Computed values

Experiment gives Au (Fm-3m) a volume of 16.96 Å³/atom (diffraction). With PET-OMat-S (machine-learned potential), we obtain for face-centered cubic gold a volume of 18 Å³/atom. Calculations on MnCo4Al2Cd (Pmmm) with r²SCAN yield a density of 7.665 g/cm³, a mean distance to the nearest neighbour of 2.454 Å, a lattice constant a of 2.896 Å, a lattice constant b of 4.147 Å, a lattice constant c of 8.244 Å and a mean distance from the Cd site to its 14 nearest neighbours of 2.740 Å.